Calculated properties

LuTl3 (space group Pm-3m) | rSCAN | mean carrier speed at the Fermi energy: 7.496 10⁵ m/s
orthorhombic FeSbO4 (space group F222, No. 22), +1.6% biaxial strain in the (100) plane | PBE+U | net spin moment: 0.0 μ_B/atom
monoclinic K2VSi2O7 (space group C2/c, No. 15) | r2SCAN meta-GGA | net spin moment: 0.1 μ_B/atom
hexagonal InTe (space group P63/mmc, No. 194) | DFT-LDA | V/N: 33 Å^3/atom [experiment: InTe (Fm-3m): volume 29.22 Å³/atom (diffraction)]
orthorhombic Ti5Mo2C3N4 (space group Imm2, No. 44), +3% biaxial strain in the (100) plane | DFT (PBEsol) | length of lattice vector a: 2.953 Å | b-axis lattice constant: 4.379 Å | cell length c: 21.79 Å | theoretical density: 6.166 g/cm^3 | nearest-neighbor distance averaged over all atoms: 2.121 Å | shortest bond length from C to its first coordination sphere: 2.096 Å
Pb4SiGe5 (space group Imm2) | DFT-LDA | theoretical band-gap energy: 0.0 eV
tetragonal ordered Mg0.5Cd0.5S (space group I-42d, No. 122) | DFT (PBEsol) | theoretical density: 3.532 g/cm^3 | nearest-neighbor distance averaged over all atoms: 2.464 Å | length of lattice vector a: 5.728 Å | cell length c: 11.51 Å | average of the 4 shortest interatomic distances from the S site: 2.485 Å
tetragonal ordered TiTa0.5Nb0.5Ru2 (space group P4/mmm, No. 123), +2% biaxial strain in the (001) plane | DFT (PBEsol) | (001) out-of-plane strain: -2.064 %
cubic CoNiSi (space group F-43m, No. 216) | DFT (PBEsol) | V/N: 12 Å^3/atom
rhombohedral ordered In0.4Ga0.2Al0.4As (space group R3m, No. 160), -1% biaxial strain in the (11-20) plane | CHGNet 0.3.0 (machine-learned potential) | V/N: 26 Å^3/atom
CoNi3B2 (space group Fmm2), -0.75% biaxial strain in the (001) plane | SevenNet-l3i5 (machine-learned potential) | V/N: 9 Å^3/atom
orthorhombic Ru2NiAl3 (space group Cmmm, No. 65), +1.5% biaxial strain in the (001) plane | DFT-LDA | total energy per atom referenced to zero strain: 6.770 meV per atom | mean in-plane stress σ_∥ (positive = tensile): 5.803 GPa
SnPtS4, sheet | BLYP | CBM effective mass: 0.57 m₀
orthorhombic RuPtO4 (space group Cmmm, No. 65), +1.5% uniaxial strain along [010] | DFT (PBEsol) | V/N: 11 Å^3/atom
rhombohedral AgCrS2 (space group R3m, No. 160), +1.5% uniaxial strain along [1-100] | DFT (PBE) | net spin moment: 0.8 μ_B/atom
trigonal ordered CsSn0.5Si0.5O2 (space group P-3m1, No. 164), on the lattice of Cs2PbSiO4 | DFT (PBEsol) | theoretical band-gap energy: 0.0 eV
trigonal HfTiVN3 (space group P3m1, No. 156), +1.6% biaxial strain in the (10-10) plane | AM05 | theoretical band-gap energy: 0.0 eV
monoclinic WReSe4 (space group Cm, No. 8), +0.8% biaxial strain in the (100) plane | PBE+D3(BJ) | length of lattice vector a: 12.93 Å | b-axis lattice constant: 3.260 Å | cell length c: 5.731 Å | theoretical density: 9.545 g/cm^3 | nearest-neighbor distance averaged over all atoms: 2.516 Å | shortest bond length from Re to its first coordination sphere: 2.493 Å
hexagonal ZnS, -1.6% biaxial strain in the (0001) plane | PET-OMat-S (machine-learned potential) | total energy per atom referenced to zero strain: 4.840 meV per atom | mean in-plane stress σ_∥ (positive = tensile): -2.379 GPa
tetragonal MnNiAg2 (space group P4/mmm, No. 123), on the lattice of MnNiZn2 | DFT-LDA | net spin moment: 0.8 μ_B/atom
orthorhombic TiVGe4 (space group F222, No. 22), -2.4% biaxial strain in the (001) plane | DFT (PBEsol) (remark: doubtful) | total energy per atom referenced to zero strain: 14.83 meV per atom
cubic SrCo2 (space group Fd-3m, No. 227) | PET-OMat-S (machine-learned potential) | V/N: 17 Å^3/atom
rhombohedral ordered InGa0.5Al0.5O3 (space group R3, No. 146) | HSE06@PBE | theoretical band-gap energy: 3.5 eV
monoclinic VW2Ge3Si3 (space group Cm, No. 8) | PET-OMAD-S (machine-learned potential) | V/N: 14 Å^3/atom